Simulation summary

Calculations on K2MnO2 in Ibam, No. 72 with PBE+U yield an average volume per atom of 18.4 Å3/atom.

Calculations on Mo3WO8 in P2/m, No. 10 (at the lattice parameters of Nb3WO8) with PBE yield an electronic DOS in a window of about ±0.4 eV centered on the Fermi energy of 0.449 states/eV per atom.

Calculations on HfSi5N8 in Pm, No. 6 with SevenNet-0 (machine-learned potential) yield an average volume per atom of 11.6 Å3/atom.

With PET-OMAD-S (machine-learned potential), we obtain for TlBi in Pm-3m (at 1 GPa) an average volume per atom of 28.8 Å3/atom.

With SevenNet-l3i5 (machine-learned potential), we obtain for YSc2AlN4 in Cm, No. 8 (+1% equibiaxial strain in (001)) an average volume per atom of 12.0 Å3/atom.

Calculations on Ru3Cu in Pmm2 (on the lattice of Ru3Pt) with r2SCAN yield an average nearest-neighbour interatomic distance of 2.641 Å and an average distance from the Cu site to its 12 nearest neighbors of 2.699 Å.

Calculations on Pb5C4Ge in Imm2, No. 44 with PET-MAD-S 1.6 (machine-learned potential) (remark: without LO-TO splitting) yield a top zone-centre optical mode of 491 cm-1.

Calculations on InGe2TaO6 in Fm-3m, No. 225 with LDA yield a density of 6.933 g/cm3, an average nearest-neighbour interatomic distance of 2.135 Å, an a-axis lattice constant of 8.013 Å and an average distance from the In site to its 6 nearest neighbors of 2.061 Å.

With AM05, we obtain for HfZr3N4 in R-3m, No. 166 (uniaxially strained by -2.25% along [0001], zero transverse strain) an electronic DOS in a window of about ±0.2 eV centered on the Fermi energy of 0.285 states/eV per atom.

Calculations on Ge11Si in Cm, No. 8 with r2SCAN yield an average volume per atom of 22.6 Å3/atom.

With r2SCAN, we obtain for zinc-blende gallium monophosphide in F-43m, No. 216 an average volume per atom of 20.6 Å3/atom. Measurements on GaP (F-43m) find a volume of 20.24 Å³/atom (diffraction).

Calculations on Ca4PI5 in I4/mmm, No. 139 with PBE+D3(BJ) yield a computed band gap Eg of 1.98 eV.